Calculations on the (100) surface of dicesium trisulfide (Cs2S3) [Cmc21, no. 36] (7.6 Å thick) with PBE0@PBE yield a calculated minimum direct band gap of 3.561 eV.
With PBE+D3(BJ), we obtain for MoReS4 [Pm, no. 6] an average DOS within approximately ±0.2 eV of the Fermi level of 0.468 states/eV per atom.
Calculations on a two-dimensional crystal of NbW2S6 [Cm, no. 8] (number of layers: 1) with PBE+D3(BJ) yield an E_form of -0.93 eV atom⁻¹.
Calculations on the FeTi2S4(001) surface [C2/m, no. 12] (10.1 Å thick) with DFT-PBEsol (remark: doubtful) yield an E_vac − EF of 5.04 eV.
When Mg0.5Zn0.5O (alloy, P63mc) is measured, the band gap is 4.5 eV (film). With HSE06@PBE, we obtain for the ordered Mg0.5Zn0.5O(001) surface [I41/amd, no. 141] (6.5 Å thick) a calculated minimum direct band gap of 4.093 eV.
Calculations on a Sb_Se center (site 2 of 3) in SnPt2Se6 [P-3m1, no. 164] (with 4.17% antimony) with rev-vdW-DF2 yield an average DOS within approximately ±0.4 eV of the Fermi level of 0.269 states/eV per atom.
Calculations on ordered Sn0.25Si0.75O2 [C2/m, no. 12] with DFT-PBE yield a V/N of 9.0 Å3/atom.
Calculations on a neutral As vacancy (7-fold site) in ZrAs2 [Pnma] (24-atom cell) with DFT (LDA) yield an average displacement of first-nearest-neighbor atoms away from the defect site of 0.008 angstrom and a maximum host-atom displacement Δr_max of 0.122 angstrom.
With DFT-PBE, we obtain for NbMoN2 [P-6m2, no. 187] (remark: without LO-TO splitting) a top zone-centre optical mode of 613 cm^-1.
As measured, the (111) surface of Mo (Im-3m) has a work function of 4.3 eV (single crystal, (111) face, thermionic emission). Calculations on the (111) surface of molybdenum (Mo) (9.9 Å thick) with DFT-PBEsol yield an E_vac − EF of 4.11 eV.
Measurements on ZrO2 (tetragonal, P42/nmc) find a mean surface energy of 0.9 J/m² (powder, nanostructure, surface enthalpy, nanocrystalline, area from XRD crystallite size, oxide melt solution calorimetry). Calculations on the (100) surface of ZrO2 [P42/nmc] (9.1 Å film) with DFT-PBEsol (remark: doubtful: it includes the strain energy of another functional's geometry) yield a surface energy per unit area of 1.51 J/m2.
Calculations on a neutral V_N center in zinc-blende gallium mononitride (32-atom supercell, Ga-rich conditions) with DFT (LDA) (remark: doubtful: it includes the strain energy of another functional's geometry) yield a formation enthalpy of 2.82 eV.